First-principles data

Within r2SCAN+rVV10, BaAl2ThN4 [P21] is found to have a net moment of 0.0 μB/atom. Within r²SCAN, Pb2HgCdF8 [P4/mmm] is found to have a net moment of 0.0 μB/atom. Within r²SCAN, the (010) Ir2Si surface [#62] is found to have a surface energy of 2.4 J/m2. ordered Na0.2Li0.8H [#87] was studied in r²SCAN, where its energy of formation equals -0.4 eV/atom. NbMo3ReSn [Cmcm] was studied in r²SCAN, where its volume equals 17 Å³/atom. LiOH·H2O [#12] was studied in r²SCAN, where its density equals 1.55 g/cm³, its energy above competing phases equals -18 meV/atom and its cohesive energy equals 3.74 eV/atom. Measurements on it find a density of 1.51 g/cm³ (monoclinic). Within r²SCAN, Mn3Sc3SiAs2 [#189] is found to have an energy of the cheapest swap of two unlike atoms of 0.89 eV. Within r2SCAN+rVV10, Hg2PCl2 [#12] is found to have a static permittivity of 23. 1.55 µm of AlGaAs2, doped to 1e15 cm⁻³ was studied in PBE phonon scattering with HSE06-matched bands in an energy-diffusion equation, where its electrons' drift velocity at breakdown equals 0.541 10⁷ cm/s. Within r²SCAN, Pt2La [#194] is found to have a volume of 20 Å³/atom. As measured, Pt2La (Fd-3m) has a volume of 19.58 Å³/atom (diffraction). Mg7O8H2 [#164] was studied in r²SCAN, where its volume equals 9 Å³/atom. LaNi3Zn2 [P6/mmm] was studied in PBEsol, where its energy of formation equals -0.4 eV/atom. Within B3LYP-D3(BJ) energies with OrbMol vibrations in transition-state theory, GeCl3(N(CC(F)(F)F)CC(F)(F)F), 100 °C is found to have a log10 of the selectivity for oxide of -5.83. IrPtCl8 [#21] (spin-paired calculation) was studied in r2SCAN+rVV10, where its energy of formation equals -0.6 eV/atom. D in Zr-doped Cu (3000 ppm solute, T = 195 °C, +0.8 GPa applied) was studied in PBE (remark: positive pressure is hydrostatic tension), where its migration barrier equals 0.333 eV and its trap's binding energy equals 0.197 eV. GaSb doped to 10^19.2 cm⁻³ with beryllium, grown at 700 °C in 10^−1 bar of hydrogen with the anion chemical potential a fraction 0.8 of the way from the anion-poor to the anion-rich limit, and subsequently annealed at 400 °C was studied in VASP (PBEsol), where its log10 of the holes per cm³ equals 19.46, its acceptor level equals 0.0100 eV, its log10 of the solubility per cm³ equals 20.50 and its supersaturation equals -0.572 eV. Within r²SCAN, Ca3CN2S2 [#12] is found to have a volume of 19 Å³/atom. Within RPBE, Pd/Pt/Au(111), 150 °C is found to have a d-band centre of -1.58 eV and a lowest exchange energy with the second layer of -0.06 eV. the (112) CuSr2LiO4 surface [#139] was studied in r²SCAN, where its surface energy equals 0.9 J/m2. hBN with C on B(0,0) B(1,1) N(0,0) and Be on B(1,0) at (+3, +3)% strain was studied in r2SCAN Berry phase and orbital centroids, where its Stark dipole equals 2.33 D. Within r²SCAN, matlockite-type SrBrF is found to have a volume of 22 Å³/atom. Within r²SCAN, Rh6LaGe4 [#187] is found to have a volume of 16 Å³/atom. the (111) CrB-type VB surface was studied in r2SCAN+rVV10, where its work function equals 4.7 eV. Within r²SCAN, the (10-10) D019 Ni3Zr surface [#194] (spin-paired calculation) is found to have a work function of 3.9 eV.